DFT results

crystal & symmetry & system & observed & theory & result \\
\hline
Fe6CoSi & P4/mmm & - & - & r2SCAN+rVV10 & atomic volume 11 A^3/atom \\
Hf5Ag3N & P63/mcm & no spin & - & DFT (r2SCAN) & mass density 12.67 g/cm³; cohesive energy (E_coh) 5.40 eV/atom; electronic DOS g(E_F) 0.804 per eV per atom \\
UCr2O6 & P-31m, no. 162 & - & - & r2SCAN+U & net magnetic moment μ 0.0 Bohr magnetons per atom \\
ScBiO4 & P2/c, no. 13 & (11-1) surface plane & - & DFT (r2SCAN) & energy of adsorption E_ad of H bound to an anion -2.53 eV \\
CdSb4Se7 & P-3m1, no. 164 & - & - & hybrid DFT (HSE06) & calculated bandgap energy 0.5 eV \\
columbite-type Nb2MgO6 & - & - & - & DFT (r2SCAN) & shear modulus G 76 GPa; modulus of elasticity 195 GPa \\
Ga7BiAg8Se8S8 & P1, no. 1 & - & - & r2SCANh & atomic volume 24 A^3/atom \\
scheelite-type Mo2CeNaO8 & I-4, no. 82 & - & - & r2SCAN+U & enthalpy of formation -2.5 eV/atom \\
Fe4Ni5 & P4/mmm & (110) surface & - & DFT (r2SCAN) & work function φ 4.6 eV \\
NbS3-HP & - & (20-1) surface plane & - & rev-vdW-DF2 & specific surface energy 0.3 J m⁻² \\
Cu18Sc17InO36 & P-3m1 & - & - & r2SCANh & enthalpy of formation -2.6 eV/atom \\
Mo15CrY16O48 & P-1, no. 2 & - & - & r2SCAN+U & atomic volume 12 A^3/atom \\
Sn2Rh2Sc & P4/nmm, no. 129 & - & - & r2SCAN, from the Fermi surface & direction-averaged plasma frequency 3.88 eV \\
Pt3Tm4 & R-3, no. 148 & (3-2-12) surface plane & - & DFT (r2SCAN) & H adsorption energy (r2SCAN) -1.07 eV; ΔE_ads(CO) at the r²SCAN level -2.507 eV; r2SCAN adsorption energy of H relative to that of CO 1.44 eV \\
La5B2N6 & C2/m & - & - & DFT (r2SCAN) & B_0 135 GPa \\
Co8Ni24Si32C & Cm & no spin & - & DFT (r2SCAN) & mass density 6.07 g/cm³; cohesive energy (E_coh) 5.12 eV/atom; electronic DOS g(E_F) 0.266 per eV per atom \\
BaAgSF & P4/nmm & - & - & hybrid DFT (HSE06) & calculated bandgap energy 2.6 eV \\
Sc3AuO6 & P-1, no. 2 & - & - & r2SCAN+rVV10 & atomic volume 11 A^3/atom \\
Heusler Ga2IrLi & - & (331) surface plane & - & DFT (r2SCAN) & specific surface energy 1.1 J m⁻² \\
PbLiI3 & P-3, no. 147 & - & - & DFT (r2SCAN) & atomic volume 38 A^3/atom \\
Ga2Ru & Fddd, no. 70 & - & band gap 0.42 eV (thermal gap) & DD-r2SCANH with spin-orbit coupling & calculated bandgap energy 0.4 eV \\
InSr4O5 & I4, no. 79 & (130) surface plane & - & DFT (r2SCAN) & work function φ 2.1 eV \\
GaAl7N8 & Cm & - & - & hybrid DFT (HSE06) & calculated bandgap energy 5.2 eV \\
Ga2AuCuO4 & P-6m2, no. 187 & - & - & DD-r2SCANH with spin-orbit coupling & energy by which the lowest direct gap exceeds the band gap with the DD-r2SCANH functional 1.33 eV \\
Zr6ScN8 & Fm-3m, no. 225 & start: r²SCAN & - & G0W0 from r2SCAN & quasiparticle renormalization factor Z at E_F from G₀W₀ on top of r²SCAN 0.73; Fermi-level band narrowing in r2SCAN-based single-shot GW -5 %; G0W0 occupied bandwidth (r2SCAN starting point) 7.28 eV \\
InCd2LiS4 & Cm, no. 8 & - & - & hybrid DFT (HSE06) & atomic volume 24 A^3/atom \\
UCsF6 & R-3, no. 148 & - & formation enthalpy -2739 kJ/mol, or -3.549 eV/atom (298.15 K, solution calorimetry) & r2SCAN+rVV10 & enthalpy of formation -3.7 eV/atom \\
K3AsS3 & P213, no. 198 & - & - & hybrid DFT (HSE06) & calculated minimum direct energy gap 3.59 eV; calculated band-gap energy (incl. SOC) 3.55 eV \\
Tl3Mg3Sc2 & Pmmm, no. 47 & - & - & DFT (r2SCAN) & enthalpy of formation -0.2 eV/atom \\
Ir2Fe & Immm, no. 71 & helium interstitial & - & DFT (r2SCAN) & binding energy for single-He insertion -4.63 eV; relaxation volume Ω_rel of an interstitial helium atom 7.6 Å³; difference in total cell magnetic moment (with minus without one interstitial He atom) 1.31 μB \\
CuGePS & R3m, no. 160 & - & - & the study of doping limits (r2SCAN, against HSE06's band edges) & n-type dopability limit below the conduction-band minimum (CBM) -0.28 eV; VBM-referenced Fermi energy at the hole-doping limit -0.67 eV; lesser of the p-type doping limit above E_V and the n-type doping limit below E_C -0.67 eV \\
SnFeLiO4 & Imma, no. 74 & - & SnFeLiO4 (ramsdellite, Pnma): density 5.32 g/cm³ (powder, high-temperature form) & hybrid DFT (HSE06) & calculated minimum direct energy gap 3.03 eV; mass density 5.09 g/cm³; signed distance to the hull of all other phases (positive above) 39 meV/atom \\